HSE06 run on hexagonal ScAlCO in P6₃mc (remark: without LO-TO splitting) finished: highest Γ-point phonon frequency = 834 1/cm
HSEsol run on Zn2Si2As3P in C2 (remark: without LO-TO splitting) finished: highest Γ-point phonon frequency = 477 1/cm
r2SCAN run on cubic monocalcium aluminate in Fd3̄m (remark: without LO-TO splitting) finished: highest Γ-point phonon frequency = 782 1/cm
r2SCAN run on rhombohedral manganese indium molybdenum selenide (Mn₂InMo₃Se₈) in R3̄m (remark: without LO-TO splitting) finished: highest Γ-point phonon frequency = 237 1/cm
r2SCAN run on orthorhombic yttrium zirconium oxide (Y₂ZrO₅) in Pnma (remark: without LO-TO splitting) finished: highest Γ-point phonon frequency = 660 1/cm
PBE0 run on monoclinic thallium tetrafluoroaluminate in C2/c (remark: without LO-TO splitting) finished: highest Γ-point phonon frequency = 654 1/cm
B3LYP run on Ruddlesden-Popper Ba2PbO4 in I4/mmm (remark: without LO-TO splitting) finished: highest Γ-point phonon frequency = 523 1/cm
r2SCAN run on K2ZnSi2O6 in C2221 (remark: without LO-TO splitting) finished: highest Γ-point phonon frequency = 1042 1/cm
HSE06 run on ZrSiO4 in I41/amd (remark: without LO-TO splitting) finished: highest Γ-point phonon frequency = 1018 1/cm [observed: highest zone-centre phonon = 1008 cm⁻¹ (zircon, tetragonal, Raman spectroscopy)]
HSE06+D3 run on 1T-HfS2 in P-3m1 (remark: without LO-TO splitting) finished: highest Γ-point phonon frequency = 347 1/cm [observed: highest zone-centre phonon = 337.4 cm⁻¹ (1T, single crystal, 300 K, Raman scattering)]
HSE06 run on Na3HfNbSi3O12 in Cc (remark: without LO-TO splitting) finished: highest Γ-point phonon frequency = 1149 1/cm
r²SCANh run on monoclinic rubidium sodium tantalum oxide (Rb₄NaTa₅O₁₅) in Pm (remark: without LO-TO splitting) finished: highest Γ-point phonon frequency = 903 1/cm
r²SCANh run on rhombohedral strontium nitride hydride in R3̄m (remark: without LO-TO splitting) finished: highest Γ-point phonon frequency = 720 1/cm
r²SCANh run on pyrochlore bismuth stannate in Fd3̄m (remark: without LO-TO splitting) finished: highest Γ-point phonon frequency = 730 1/cm
r2SCAN run on monoclinic cadmium zinc telluride (CdZn₂Te₃) in Cc (remark: without LO-TO splitting) finished: highest Γ-point phonon frequency = 178 1/cm
r2SCAN run on orthorhombic bismuth gallium oxide (Bi₂Ga₄O₉) in Pbam (remark: without LO-TO splitting) finished: highest Γ-point phonon frequency = 859 1/cm [observed: highest zone-centre phonon = 851 cm⁻¹ (powder, FTIR absorption peak)]